Q: What does PBEsol give for TiNbAl6 (C2/m)?
A: The calculated VBM–CBM gap is 0.0 eV.

Task: estimate the LDA result for ZrW3C4 (R-3m).
Answer: mean density of states in a window of roughly ±0.2 eV centred on E_F 0.407 states/eV per atom

Task: estimate the non-SCC DFTB (tight binding) result for stishovite (SiO2) (P42/mnm).
Answer: energy relative to the I-42d phase 163.1 meV per atom

Task: estimate the PBEsol result for ordered CdS0.6Se0.4 (R3m) (at 8 GPa).
Answer: ΔV/V_0 -10.25 %

Task: estimate the HSE06@PBE result for GeSi2N4 (Pm) (-0.75% biaxial strain in the (010) plane).
Answer: calculated direct gap E_g,dir 5.221 eV

Task: estimate the PBEsol result for FePd (Pm-3m) (remark: not the ground state).
Answer: mean density of states in a window of roughly ±0.2 eV centred on E_F 1.457 states/eV per atom, ⟨v_F⟩ 2.797 10⁵ m/s, degree of spin polarisation around E_F -84.25 %, single-crystal elastic constant C11 130.2 GPa, single-crystal elastic constant C12 210.6 GPa and single-crystal elastic constant C44 84.89 GPa

Task: estimate the PET-OMat-S+D3(BJ) (machine-learned potential) result for wurtzite CdSe (P63mc) (+1% uniaxial strain along [0001], other dimensions held).
Answer: elastic strain energy 0.719 meV per atom and uniaxial stress (tension positive) 0.799 GPa

Task: estimate the r²SCAN0 result for KBr (F-43m).
Answer: calculated VBM–CBM gap 6.5 eV
As measured, KBr (Fm-3m) has a band gap of 7.4 eV.

Task: estimate the PBE+D3(BJ) result for germanium difluoride (GeF2) (Pnma) (-0.75% biaxial strain in the (001) plane) (remark: doubtful).
Answer: hole effective mass m_h* harmonically averaged over directions 6.980 m_e

Q: What does PBEsol give for PZT 50/50 (Pb2ZrTiO6) (Imm2) (+0.75% shear strain between [001] and [010])?
A: The hole effective mass m_h* harmonically averaged over directions is 0.531 m_e, the elastic strain energy is -0.193 meV per atom and the τ is -0.077 GPa.

Task: estimate the LAK result for BaIn2SbP (P6_3mc) (remark: doubtful: it includes the strain energy of another functional's geometry).
Answer: E_form -0.7 eV/atom

Task: estimate the PBEsol result for Li2BiNbO6 (R-3) (on the lattice of Li2TaNbO6).
Answer: average distance from each atom to its closest neighbor 1.914 Å and avg. NN distance at the Bi site (6 neighbors) 2.073 Å

Task: estimate the PBEsol result for a two-dimensional (2D) nanosheet of HfTiS2Se2 (+1.5% uniaxial strain along a shortest lattice vector).
Answer: elastic strain energy 1.542 meV per atom and uniaxial stress (tension positive) 1.025 N/m

Q: What does PBEsol give for a two-dimensional (2D) nanosheet of SnSSe?
A: The E_vac − E_VBM is 6.2 eV.

Q: What does PBE give for B2 AuZn (Pm-3m)?
A: The mean density of states in a window of roughly ±0.2 eV centred on E_F is 0.239 states/eV per atom and the ⟨v_F⟩ is 14.73 10⁵ m/s.

Task: estimate the PBE+D3(BJ) result for CuHgS2 (P-6m2) (remark: doubtful).
Answer: length of lattice vector c 17.67 Å

Task: estimate the PBEsol result for Mo3C2 (P6_3/mmc).
Answer: cell volume per atom 12 A^3/atom

Task: estimate the r²SCAN result for YCoGa5 (P4/mmm).
Answer: mean density of states in a window of roughly ±0.2 eV centred on E_F 0.265 states/eV per atom

Q: What does PBEsol give for calcium disilicide (CaSi2) (I4_1/amd)?
A: The ρ_calc is 2.660 g/cm3, the average distance from each atom to its closest neighbor is 2.548 Å, the lattice parameter a is 4.223 Å, the length of lattice vector c is 13.48 Å and the avg. NN distance at the Ca site (12 neighbors) is 3.154 Å.
Experimentally, it has a density of 2.58 g/cm³ (α-ThSi2 type, high-pressure high-temperature synthesised form, X-ray diffraction) and a = 4.283, c = 13.52 Å (α-ThSi2 type, high-pressure high-temperature synthesised form, X-ray diffraction).

Task: estimate the r²SCAN+D3(BJ) result for NbMo3S8 (Pmm2) (+4.5% shear strain between [100] and [001]).
Answer: mean density of states in a window of roughly ±0.4 eV centred on E_F 0.225 states/eV per atom, elastic strain energy 9.198 meV per atom and τ 3.610 GPa

Task: estimate the RPBE result for ordered AlP0.5As0.5 (P3m1) (+2% uniaxial strain along [0001]).
Answer: cell volume per atom 23 A^3/atom

Q: What does PBE give for Cu2NiO3 (P4_2/mmc) (+2.4% uniaxial strain along [110])?
A: The cell volume per atom is 11 A^3/atom.

Task: estimate the PBE result for Hf3TiAl2C2 (P-3m1) (+1.5% biaxial strain in the (0001) plane).
Answer: mean density of states in a window of roughly ±0.4 eV centred on E_F 0.343 states/eV per atom, elastic strain energy 6.736 meV per atom and mean in-plane stress σ_∥ (positive = tensile) 4.557 GPa

Task: estimate the MACE-MPA-0+D3(BJ) (machine-learned potential) result for ordered Hf0.25Zr0.75O2 (P1) (-3% biaxial strain in the (001) plane).
Answer: elastic strain energy 24.22 meV per atom and mean in-plane stress σ_∥ (positive = tensile) -10.72 GPa